First-principles data

formula; space group; case; method; volume [Å³/atom]; lab value
Mo₃Sc₂; #139; -; r2SCAN meta-GGA; 18.7; -
Pt₂HfMgSb₂; #122; -; r²SCAN+rVV10; 21.0; -
tetragonal tungsten bronze Nb₅TbK₂O₁₅; -; -; HSE06 hybrid DFT; 13.2; -
Ga2ReN3; Cmc21; -; r2SCAN meta-GGA; 11.5; -
vanadium pentoxide (V₂O₅); #35; -; r2SCAN meta-GGA; 12.5; V2O5 (Pmmn): volume 12.65 Å³/atom (diffraction)
Ba₅CAs₂; #1; -; r2SCAN meta-GGA; 39.7; -
FeBSe₃; #2; -; r²SCAN+rVV10; 25.2; -
Ga₅Cu₃V₁₂N₄; #146; -; r2SCAN meta-GGA; 11.5; -
V₄SiAs₄; #11; -; r²SCAN+rVV10; 15.6; -
Pt₃Y₂Si; #7; spin-unpolarized; r2SCAN meta-GGA; 19.2; -
Ni₃Si₂; #63; -; r2SCAN meta-GGA; 11.1; -
Sc2InN2; R3m; no spin; r2SCAN meta-GGA; 14.7; -